Task: estimate the optB88-vdW result for galena (PbS) (Fm-3m) (+1% uniaxial strain along [110]) (remark: without LO-TO splitting).
Answer: maximum zone-center phonon frequency (no LO-TO splitting) 43 cm-1
When unstrained PbS (Fm-3m) is measured, the highest zone-centre phonon is 65 cm⁻¹ (at 300 K).

Task: estimate the r²SCAN+D3(BJ)-ATM result for rhombohedral barium hafnium sulfide (BaHfS3) (R-3c).
Answer: V/N 24.4 Å³ per atom

Q: What does r²SCAN+D3(BJ) give for monoclinic ordered Cd0.25Hg0.75O (Pm) (+1% isotropic strain within the (010) plane)?
A: The ΔE vs. the undeformed cell is 1.433 meV atom⁻¹ and the mean in-plane normal stress in the tension-positive convention is 1.454 GPa.

Q: What does MACE-MPA-0 (machine-learned potential) give for tetragonal CdSb2 (I4122) (+1.5% isotropic strain within the (110) plane)?
A: The V/N is 34.4 Å³ per atom.